We ran DFT-PBEsol on SiC (P6$_3$/mmc, #194) and found that its density of states within about 0.2 eV of the Fermi level is 0.113 states/eV per atom and its energy relative to the R3m structure is 708.3 meV/atom.
We ran DFT-PBEsol on Si$_4$Ge$_3$C (P$\bar{4}$3m, #215) and found that its density of states within about 0.2 eV of the Fermi level is 0.064 states/eV per atom.
When Ni$_2$PtIrSi$_4$ (Pm, #6) ([001] axis strained uniaxially by +0.5%) is calculated with DFT-r2SCAN, the longest distance from Ir to its first shell of neighbours is 2.852 Å and the mean transverse strain is -0.151 %.
When SbFeO$_3$ (R3c, #161) is calculated with LDA+U, the largest spin moment on one atom is 4.061 μB.
We ran DFT-PBE on Al$_3$Cu$_4$PtRu$_4$ (Cm, #8) (ε$_{biax}$ = +2% in the (001) plane, all other strains zero) and found that its density of states within about 0.4 eV of the Fermi level is 0.843 states/eV per atom, its spin polarisation near the Fermi level is -3.44 %, its largest spin moment on one atom is 0.333 μB, its energy relative to the unstrained cell is 12.41 meV/atom and its mean in-plane stress, positive in tension is 6.924 GPa.
We ran DFT-PBE on AlCu$_2$Ag (F$\bar{4}$3m, #216) (6 GPa) and found that its density of states within about 0.2 eV of the Fermi level is 0.264 states/eV per atom and its mean Fermi velocity is 12.47 10⁵ m/s.
We ran DFT-PBEsol on Ti$_3$N$_2$O$_3$ (Cm, #8) (-0.5% (010) biaxial strain) and found that its theoretical smallest direct gap is 1.692 eV.
We ran DFT-PBE on Ta$_2$ScLuSe$_8$ (Cm, #8) and found that its theoretical band gap is 0.68 eV.
When ZnSiN$_2$ (R3m, #160) (+3% (10$\bar{1}$0) biaxial strain) is calculated with DFT-HSE06, the theoretical band gap is 1.66 eV.
When AlGaLuN$_3$ (Imm2, #44) is calculated with RPBE, the volume is 11.0 Å³/atom.
We ran DFT-PBEsol on MnCd$_3$As$_2$I$_2$ (P3m1, #156) ([1$\bar{1}$00] axis strained uniaxially by -1%) (remark: doubtful) and found that its density of states within about 0.2 eV of the Fermi level is 0.137 states/eV per atom and its spin polarisation near the Fermi level is -46.69 %.
When Sc$_2$CuInO$_4$ (P$\bar{6}$m2, #187) is calculated with DFT-PBEsol, the volume is 13.4 Å³/atom.
We ran LAK on ordered Mg$_{0.75}$Zn$_{0.25}$O (Cmmm, #65) ([010] axis strained uniaxially by -0.8%) and found that its theoretical smallest direct gap is 4.205 eV.
When BAl$_3$P$_2$As$_2$ (Pmm2, #25) is calculated with SevenNet-l3i5 (machine-learned potential) (remark: without LO-TO splitting), the highest zone-center phonon is 618 cm-1.
When SnTi$_2$PbO$_6$ (P4/mmm, #123) (3 GPa) is calculated with DFT-PBE, the lowest optical phonon at the zone centre (negative if imaginary) is -176.3 cm⁻¹.
When SnGe9 (Imm2) is calculated with DFT-PBEsol, the formation energy is 0.02 eV/atom.
When AuFeNdSi$_3$ (P$\bar{6}$m2, #187) is calculated with DFT-PBE (remark: doubtful: the average over energy may be far from the value at the Fermi level itself, and can even change the other way), the density of states within about 0.2 eV of the Fermi level is 1.347 states/eV per atom.
When ordered InSe$_{0.25}$S$_{0.75}$ (Pm, #6) is calculated with PET-OMAD-S+D3(BJ) (machine-learned potential), the formation energy is -0.59 eV/atom.
We ran DFT-PBEsol on Ga$_2$In$_2$P$_3$Sb (Amm2, #38) (ordered variant in Pm) and found that its lattice constant a is 4.118 Å, its lattice constant b is 8.190 Å, its lattice constant c is 11.74 Å, its density is 4.897 g/cm³ and its mean distance to the nearest neighbour is 2.459 Å.
When h-BN (P6$_3$/mmc, #194) (initialized in the P63/mmc phase) is calculated with vdW-DF-C09, the bulk modulus is 164 GPa. Measurements on it find a bulk modulus of 27.4 GPa (hexagonal layered, AA' stacking, 300 K, high-pressure powder XRD in diamond anvil cell).
When Ti$_2$Cr$_2$Zn$_2$O$_9$ (P$\bar{3}$c1, #165) is calculated with PBE+U, the lattice constant a is 5.143 Å and the lattice constant c is 13.80 Å.
We ran DFT-PBE on In2SbBi (P21/m) (+2.4% biaxial strain in the (001) plane) (remark: doubtful) and found that its energy relative to the unstrained cell is 4.386 meV/atom.
When TiYLa$_2$O$_6$ (P3m1, #156) is calculated with DFT-PBE, the magnetic moment is 0.10 μB/atom.
We ran DFT (LDA) on ordered ZnSe$_{0.5}$Te$_{0.5}$ (P3m1, #156) (ε$_{biax}$ = +1.5% in the (11$\bar{2}$0) plane, all other strains zero) and found that its energy relative to the unstrained cell is 4.865 meV/atom and its mean in-plane stress, positive in tension is 2.044 GPa.
When AuNa$_5$O$_2$S (P4/mmm, #123) (-0.8% (001) biaxial strain) is calculated with DFT-PBE, the lattice constant a is 4.555 Å, the lattice constant c is 8.590 Å, the density is 3.503 g/cm³, the mean distance to the nearest neighbour is 2.282 Å, the shortest distance from S to its first shell of neighbours is 3.024 Å and the longest distance from S to its first shell of neighbours is 3.221 Å.
We ran HSE06@PBE on a two-dimensional (2D) nanosheet of ordered HfS$_{0.5}$Se$_{1.5}$ and found that its electron affinity is 4.70 eV.
When ZrSiO4 (I41/a) (on the lattice of ZrGeO4) is calculated with DFT-PBEsol (remark: doubtful), the electron effective mass is 3.59 m_e.
When ordered W$_{0.75}$Mo$_{0.25}$S$_2$ (P$\bar{6}$m2, #187) (under +3.6% shear between [0001] and [11$\bar{2}$0]) is calculated with GFN1-xTB (tight binding) (remark: doubtful: it relaxed to a cell whose proportions differ from the given one's by over 8%), the energy relative to the unstrained cell is 0.697 meV/atom and the shear stress is 0.341 GPa.
When AlGa$_2$Sb$_3$ (P6$_3$mc, #186) is calculated with DFT-PBE, the volume is 30.1 Å³/atom.
We ran DFT-PBEsol on MgCdSTe (R3m, #160) (+2% (10$\bar{1}$0) biaxial strain) and found that its theoretical band gap is 0.45 eV.
When PtSn4 (Ccce) is calculated with DFT-r2SCAN, the longest distance from Sn to its first shell of neighbours is 3.050 Å.
When Zn$_3$Hg$_3$S$_5$Se (P3m1, #156) (+1% (0001) biaxial strain) is calculated with Stillinger-Weber (force field), the volume is 23.0 Å³/atom.